CoSnBr6 [R-3] by DFT (r2SCAN) => G$_{VRH}$ 17.80 GPa, Hill-averaged Young's modulus 44.15 GPa, elastic stiffness c11 44.51 GPa, elastic stiffness c12 12.39 GPa, elastic stiffness c13 20.85 GPa, elastic stiffness c33 66.04 GPa
trigonal tin silicide (Sn$_{9}$Si$_{7}$) [P3m1] by GFN1-xTB (tight binding) => atomic volume 28.2 Å^3/atom
cubic Rh-Co-Cd-Al compound RhCoCdAl [F$\bar{4}$3m] by DFT-PBEsol => atomic volume 13.9 Å^3/atom
orthorhombic V-Mn-Co-Ni compound VMnCoNi [Pmmm] by MACE-MPA-0 (machine-learned potential) => atomic volume 11.4 Å^3/atom
Sb2CuTe4 [P3m1] by OFR2 => near-Fermi-level density of states (DOS, window half-width ≈ 0.2 eV) 0.471 states/eV per atom
CsBiSSe [R3m], -0.8% biaxial strain in the (0001) plane by PET-OMat-S (machine-learned potential) => strain energy E$_{s}$ 0.745 meV per atom, average in-plane stress (σ$_{xx}$ + σ$_{yy}$)/2 (tensile > 0) -0.463 GPa
triclinic zinc tin mercury sulfide (Zn$_{3}$SnHg$_{2}$S$_{6}$) [P1], ε_[100] = -1.2%, uniaxial by hybrid DFT (HSE06) => unit-cell parameter a 6.645 angstrom, lattice parameter b 7.010 angstrom, unit-cell edge length c 7.027 angstrom, crystallographic density D$_{x}$ 5.307 g/cc, mean nearest-neighbor separation 2.413 angstrom, shortest Sn–X distance (X in the first shell) 2.720 angstrom
tetragonal barium nickel germanide (BaNiGe$_{3}$) [I4mm] by DFT (r2SCAN) => atomic volume 20.2 Å^3/atom
cubic cobalt iron silicide (CoFe$_{2}$Si) [Fm$\bar{3}$m] by PBEsol+SOC => magnetization M 1.06 μB per atom; vs measured: saturation moment per atom 1.3 μB (polycrystal, 1.8 K, SQUID saturation magnetization)
monoclinic scandium vanadium tantalum oxide (ScVTa$_{2}$O$_{8}$) [P2] by r²SCAN+SOC => maximum atom-resolved spin moment 1.826 μB, maximum on-site orbital magnetic moment (absolute value) 0.040 μB
Ti4Al2CN [P-31m], at 15 GPa by DFT (r2SCAN) => unit-cell parameter a 5.099 angstrom, unit-cell edge length c 13.24 angstrom, crystallographic density D$_{x}$ 4.538 g/cc, mean nearest-neighbor separation 2.220 angstrom, shortest Al–X distance (X in the first shell) 2.734 angstrom, maximum distance from Al to its first-shell neighbors 2.945 angstrom; vs measured: Ti2AlC0.5N0.5 (alloy, 211 MAX phase, P63/mmc) at ambient pressure: density 4.2 g/cm³
Zr4Cr2IrRh [P4/mmm] by SevenNet-l3i5 (machine-learned potential) => elastic stiffness c44 12.30 GPa, Poisson's ratio ν$_{H}$ in the Hill approximation 0.441, polycrystalline longitudinal sound velocity 4.319 km/s, aggregate shear-wave velocity V$_{S}$ 1.403 km/s, elastic-constant Debye temperature T$_{D}$ 181.9 K